crystal  symmetry  system  method  result  measured
Ti2Si5C7  R3m, rhombohedral  -1.5% biaxial strain in the (0001) plane  r²SCAN  calculated minimum direct energy gap 1.306 eV  -
Ag3HfF7  Cm  -  DD-r2SCANH  calculated minimum direct energy gap 5.093 eV  -
Ca3ZnTaNbO9  P3m1  -  GW (G0W0 from r2SCAN)  calculated minimum direct energy gap 5.309 eV  -
BiInTe3  R3m, rhombohedral  -  HISS+SOC  calculated minimum direct energy gap 0.362 eV  -
α-cristobalite GeO2  P41212, tetragonal  +1.6% biaxial strain in the (100) plane  r²SCAN  calculated minimum direct energy gap 4.081 eV  unstrained GeO2 (rutile, P42/mnm): band gap 4.68 eV (10 K, optical absorption)
InGa2TeSe2  P3m1, trigonal  at 2 GPa  HSE06+D3  calculated minimum direct energy gap 0.927 eV  -
C14H14N4O6  P-1  -  HSE06+D3  calculated minimum direct energy gap 3.602 eV  -
antiperovskite Ca3SnO  Pm-3m, cubic  -0.75% uniaxial strain along [111]  HSE06  calculated minimum direct energy gap 0.438 eV; strain energy 0.577 meV per atom; uniaxial stress (tension positive) -0.965 GPa  -